Computed values

PBE run on MnPSeS2, sheet (remark: not the ground state) finished: highest spin magnetic moment among all atomic sites = 3.972 Bohr magnetons
LDA run on AlVSe₂S₂ (#6), two-dimensional structure, 1 layer finished: highest spin magnetic moment among all atomic sites = 0.382 Bohr magnetons
LDA run on CdCl2-type CoCl₂ (#166), two-dimensional structure, 1 layer finished: highest spin magnetic moment among all atomic sites = 2.419 Bohr magnetons
PBEsol run on Ta2NbN3 (R32), neutral Ta vacancy, 24-atom cell finished: highest spin magnetic moment among all atomic sites = 0.111 Bohr magnetons
HSE06 run on TiNbCN (P-6m2), Mn substituting for Ti (next to 5 N), 16.7% Mn finished: highest spin magnetic moment among all atomic sites = 3.526 Bohr magnetons
r2SCAN run on YAlN₂ (#166), Hg replacing Y (HgY), 1 in 7 finished: highest spin magnetic moment among all atomic sites = 0.105 Bohr magnetons
rSCAN run on TiZr2NbO8 (Pmmm) finished: highest spin magnetic moment among all atomic sites = 0.437 Bohr magnetons
r2SCAN run on MgCr2O4 (I41/amd) finished: highest spin magnetic moment among all atomic sites = 2.821 Bohr magnetons [measured: ordered moment = 1.94 μB (for Cr, neutron diffraction)]